DFT results

Formula  Space group  Case  Theory  Remark  Result  observed
BiSbTe3  -  sheet  GGA-PBE  -  valence band maximum below the vacuum level 5.2 eV  -
trigonal SnHfSe4  P-3m1, no. 164  -  PBE+D3(BJ)  -  V/N 25 Å3/atom  -
monoclinic GeSi3O8  C2, no. 5  (001) biaxial strain, ε_∥ = +1%, ε_⊥ = 0  rigid-ion Morse (force field)  -  strain energy per atom 0.417 meV per atom; average in-plane stress (tensile positive) 0.445 GPa  -
orthorhombic AlIn4Sb5  Imm2, no. 44  under an applied pressure of 2 GPa  PBEsol+D3(BJ)  -  V/N 32 Å3/atom  -
monoclinic ZnMgO2  Cm, no. 8  (001) biaxial strain, ε = -3%  GGA-PBEsol  -  effective mass of electrons 0.26 m_0  -
rutile SnO2  P42/mnm  -  LDA  doubtful  static dielectric constant κ 12  static permittivity 14 (cassiterite, natural mineral, dielectric-liquid separation method)
Nb2Mo2Ge3Si5  Amm2  -  MACE-MPA-0 (machine-learned potential)  -  lowest ω_opt(Γ) (< 0 if imaginary) 99.81 cm⁻¹  -
rock-salt LiCl  -  (110) biaxial strain, ε = +2%  LDA  -  lowest ω_opt(Γ) (< 0 if imaginary) 181.8 cm⁻¹  -
Pb5SSeTe3  I4mm  -  PET-MAD-S 1.6 (machine-learned potential)  -  formation energy -0.6 eV atom⁻¹  -
rhombohedral GaP  R-3m, no. 166  (11-20) biaxial strain, ε_∥ = +2%, ε_⊥ = 0  GGA-PBEsol  without LO-TO splitting  highest-frequency Γ mode without LO–TO splitting 434 cm⁻¹  unstrained GaP (zincblende, F-43m): highest zone-centre phonon 365 cm⁻¹ (quoted experimental phonon frequency)
Ta2Ni  I4/mcm  on the lattice of Zr2Ni  r²SCAN  -  nearest-neighbor distance averaged over all atoms 2.714 Å; mean Ta-site bond distance (CN = 15) 3.152 Å  -
Cd8S7Se  P3m1  +4.5% uniaxial strain along [1-100]  HSE06+D3(BJ)  -  theoretical VBM–CBM gap 1.7 eV  -
trigonal AlSbO4  P3_121, no. 152  under an applied pressure of 3 GPa  PW91  -  theoretical VBM–CBM gap 2.6 eV  -
monoclinic ZnRu2Sr6O12  C2/m, no. 12  -  GGA-PBE  -  V/N 14 Å3/atom  -
rhombohedral ZnHgSSe  R3m, no. 160  -  PET-OMAD-S (machine-learned potential)  -  formation energy -0.4 eV atom⁻¹  -
Sb2SeTe2  -  sheet, uniaxial ε = -0.75% along the shortest lattice translation  PBE0@PBE  -  theoretical minimum direct band gap 1.694 eV  -
rhombohedral AlGa5N6  R3, no. 146  -  GFN1-xTB (tight binding)  -  V/N 13 Å3/atom  -
monoclinic CSi3O8  C2/m, no. 12  -  GGA-PBEsol  -  mean C-site bond distance (CN = 6) 1.694 Å  -
WMoS4  Pm  +2.25% biaxial strain in the (001) plane, other dimensions held  PBE+D3(BJ)  -  theoretical VBM–CBM gap 0.7 eV  unstrained WMoS4 (alloy, P63/mmc): band gap 1.4 eV (photoluminescence at ambient conditions)
cubic HfPbBa2O6  Fm-3m, no. 225  -  MACE-MPA-0 (machine-learned potential)  -  formation energy -2.7 eV atom⁻¹  -
beta-H2CoO2  -  (0001) biaxial strain, ε = +1.6%  rev-vdW-DF2  -  V/N 8 Å3/atom  -
monoclinic RuPtGeSi  Pm, no. 6  -  PET-OMat-S (machine-learned potential)  -  V/N 15 Å3/atom  -
orthorhombic MoPtS4  Imma, no. 74  -  PET-MAD-S 1.6 (machine-learned potential)  -  formation energy -0.5 eV atom⁻¹  -
tetragonal perovskite TiPbO3  -  -0.75% axial strain in the [110] direction  revPBE  -  theoretical VBM–CBM gap 2.1 eV  -